Computed values

## BaVO3 (space group No. 221)
PBEsol results
remark: doubtful
maximum local spin moment: 0.281 μ_B

## Rb2VI5Br (space group No. 107)
HSE06 results
maximum local spin moment: 1.174 μ_B

## NiOF3 (space group C2/m), -1.6% uniaxial strain along [010]
rVV10 results
maximum local spin moment: 1.894 μ_B
energy difference ΔE with respect to the unstrained lattice: 0.998 meV/atom
applied uniaxial stress (σ > 0 for tension): -1.601 GPa

## K2OsBr6 (space group No. 225), -1% strain applied along the [111] axis
HSE06 results
remark: doubtful: the cells may be in different spin or electronic states, so their differences needn't come from the stated change
maximum local spin moment: 1.638 μ_B

## CoGa2S4 (space group I-4), spins up-up-down
PBE0 results
maximum local spin moment: 2.475 μ_B

## TlRuCrO6 (space group No. 149)
r²SCAN results
maximum local spin moment: 2.273 μ_B

## CuAs2O4 (space group P42/mbc), +1.5% biaxial strain in the (110) plane
LDA results
maximum local spin moment: 0.000 μ_B

## NaPuCO5 (space group P63/mmc), +2.4% biaxial strain in the (11-20) plane
LDA+U results
maximum local spin moment: 2.387 μ_B

## La3NdTe4Cl4 (space group No. 2)
HSE06 results
maximum local spin moment: 2.881 μ_B

## BaMnSb2 (space group No. 129)
LDA results
maximum local spin moment: 3.403 μ_B
experiment: BaMnSb2 (I4/mmm): ordered moment = 3.95 μB (for Mn, at 4 K, by neutron diffraction, on a single crystal)

## AgNiF4 (space group P21/c), spins up-up-down-down
HSE06 results
maximum local spin moment: 1.786 μ_B

## U2RuGa8 (space group No. 123)
LDA results
remark: not the ground state; doubtful
maximum local spin moment: 0.712 μ_B

## Mn4Ir3PtSn4 (space group P-43m), spins up-up-down-down
BLYP results
maximum local spin moment: 3.466 μ_B
N(E) within ~0.4 eV of E_F: 0.699 states/eV per atom

## Ba2NiP2 (space group No. 139), at 2 GPa
HSE06 results
maximum local spin moment: 1.167 μ_B

## Ca3NiMnO6 (space group No. 167), (11-20)-plane biaxial strain: -2.4%
LAK results
remark: not the ground state
maximum local spin moment: 2.738 μ_B
experiment: unstrained Ca3NiMnO6 (R-3c): ordered moment = 2.2 μB (for Mn, neutron powder diffraction)

## NpNi2Si2 (space group I4/mmm), +2.25% biaxial strain in the (110) plane
PBEsol results
remark: doubtful: the result may have an error that comes from the set-up or the analysis
maximum local spin moment: 3.261 μ_B